When monoclinic Cu2GeS3 is calculated with revTPSS, the longitudinal acoustic velocity (vL) is 5.15 km/s, the speed of sound (shear) is 2.63 km/s and the Debye temperature TD is 329 K. As measured, it has a longitudinal speed of sound of 5.66 km/s (298 K, ultrasonic) and a Debye temperature of 254 K (300 K). When pyrite-type PtAs2 is calculated with HSEsol, the calculated minimum direct energy gap is 1.50 eV. We ran hybrid DFT (HSE06) on Cs4Ge(P2Se6)2 [Pca2_1, No. 29] (remark: it relaxed far from the starting structure) and found that its calculated minimum direct energy gap is 2.50 eV. When L12 LiAl3 is calculated with RPBE, the volume per atom is 16.7 Å3/atom. When Ru3Sn7 [Im-3m] is calculated with OFR2, the unit-cell parameter a is 9.354 Å. In experiments on it, a = 9.351 Å (Ir3Sn7 type (D8f)). When BaZnP2O7 [P-1, No. 2] is calculated with BLYP, the static dielectric constant is 10.0. We ran vdW-DF-cx on NaCl-type ThN and found that its unit-cell parameter a is 5.138 Å. In experiments on it, a = 5.159 Å (NaCl type, 298 K, melted, up to 1.2% oxygen impurity, Debye-Scherrer X-ray diffraction). We ran vdW-DF3-opt2 on monoclinic Sm2O3 and found that its ΔHf is -3.62 eV/atom. As measured, it has a formation enthalpy of -1823 kJ/mol (monoclinic, 298 K). When orthorhombic LaInO3 [Pnma, No. 62] (geometry optimized with r2SCAN) is calculated with hybrid DFT (HSE06), the calculated minimum direct energy gap is 4.31 eV. When L21 Co2FeGa is calculated with OFR2, the μ_spin(Co) is 1.24 μB and the μ_spin(Fe) is 2.79 μB. We ran DFT-LDA on cubic Laves phase GdIr2 and found that its ΔHf is -0.79 eV/atom. In the lab, it shows a formation enthalpy of -210 kJ/mol, or -0.71 eV/atom (powder, direct synthesis calorimetry). When gamma-Ni is calculated with HSEsol, the magnetic moment per atom is 0.83 μB/atom. In experiments on it, the saturation moment per atom is 0.61 μB (fcc). When EuB6 [Pm-3m] is calculated with r²SCAN0, the isotropic shear modulus is 124 GPa, the isotropic modulus of elasticity E is 294 GPa, the ν_iso is 0.190, the C11 is 456 GPa, the C12 is 9.4 GPa and the C13 is 9.4 GPa. When EuB6 (Pm-3m) is measured, the C11 is 415 GPa (single crystal, 200 K, ultrasonic) and the C12 is 42 GPa (single crystal, 200 K, ultrasonic). We ran vdW-DF2 on K3SmGa3B12S12I [P6_322, No. 182] and found that its unit-cell parameter a is 13.073 Å and its unit-cell edge length c is 9.562 Å. Experimentally, it has a = 12.921, c = 9.318 Å (293 K, diffraction). When calcite (CaCO3) is calculated with PBE0, the static dielectric constant is 7.8. Experimentally, it has a static permittivity of 8 (calcite, 300 K). When MnPS3 [C2/m, No. 12] (using the r2SCAN-rVV10 relaxed structure) is calculated with r²SCAN with its own U and V, the μ_spin(Mn) is 4.53 μB. Experimentally, it has an ordered moment of 4.43 μB (for Mn, by neutron diffraction). When HgCl2 [Pnma, No. 62] is calculated with AM05 (remark: it relaxed far from the starting structure), the unit-cell parameter a is 22.617 Å, the lattice parameter b is 6.666 Å and the unit-cell edge length c is 4.092 Å. In experiments on it, a = 12.735, b = 5.963, c = 4.325 Å (diffraction, on the paper's own axes). When FeSi-type ReSi is calculated with DFT (r2SCAN), the unit-cell parameter a is 4.767 Å. In the lab, it shows a = 4.774 Å. When Ta5Ge3 [I4/mcm, No. 140] is calculated with DFT (r2SCAN), the ΔHf is -0.42 eV/atom. We ran HSEsol on scheelite-type CaMoO4 and found that its bulk modulus B0 is 86 GPa. In experiments on it, the bulk modulus is 81 GPa (powellite, single crystal, 298 K, adiabatic). We ran r²SCANh on MgTe2O5 [Pbcn, No. 60] and found that its volume per atom is 14.5 Å3/atom. Measurements on it find a volume of 14.44 Å³/atom (295 K, diffraction). When rock-salt SmS (explicit 4f valence electrons) is calculated with r²SCAN+rVV10, the ΔHf is -2.50 eV/atom. In experiments on it, the formation enthalpy is -103.2 kcal/mol (298 K). When bytízite (Cu3SbSe3) is calculated with PBE0, the calculated minimum direct energy gap is 2.39 eV. When CdSb [Pbca, No. 61] is calculated with r²SCAN+D4, the isotropic shear modulus is 22.0 GPa, the isotropic modulus of elasticity E is 57.3 GPa, the ν_iso is 0.303, the C11 is 72.3 GPa, the C12 is 36.3 GPa and the C13 is 31.3 GPa. When MnGa4 [Im-3m, No. 229] is calculated with revPBE, the volume per atom is 17.9 Å3/atom. When Cs2MgGe3Se8 [P2_12_12_1, No. 19] is calculated with vdW-DF3-opt2, the ΔHf is -0.71 eV/atom. When Mn7SiO12 [I41/acd] is calculated with DFT (r2SCAN), the unit-cell parameter a is 9.448 Å and the unit-cell edge length c is 18.682 Å. Measurements on it find a = 9.432, c = 18.703 Å (braunite, single crystal, X-ray diffraction). We ran optB88-vdW on omeiite (OsAs2) and found that its unit-cell parameter a is 5.475 Å, its lattice parameter b is 6.261 Å and its unit-cell edge length c is 3.065 Å. In experiments on OsAs2 (Pnnm), a = 5.406, b = 6.175, c = 2.994 Å (298 K, diffraction, on the paper's own axes). We ran DFT (PBEsol) on Li2GeO3 [Cmc21] (remark: of the electrons alone, at long wavelengths) and found that its index of refraction is 1.75 and its birefringence is 0.0461. Experimentally, Li2GeO3 (Cmc21) has a refractive index of 1.73 (orthorhombic, at 589 nm, single value). We ran optB88-vdW on melilite-type Sr2CdGe2OS6 and found that its unit-cell parameter a is 9.674 Å and its unit-cell edge length c is 6.229 Å. When it is measured, a = 9.608 Å (tetragonal). When GdVO4 [I41/amd] is calculated with PBE+U, the C33 is 283 GPa, the C44 is 41.9 GPa and the C66 is 15.4 GPa. We ran r²SCAN+D4 on ErPO4 [I41/amd] and found that its ω_max(Γ) with LO-TO splitting is 1197 1/cm.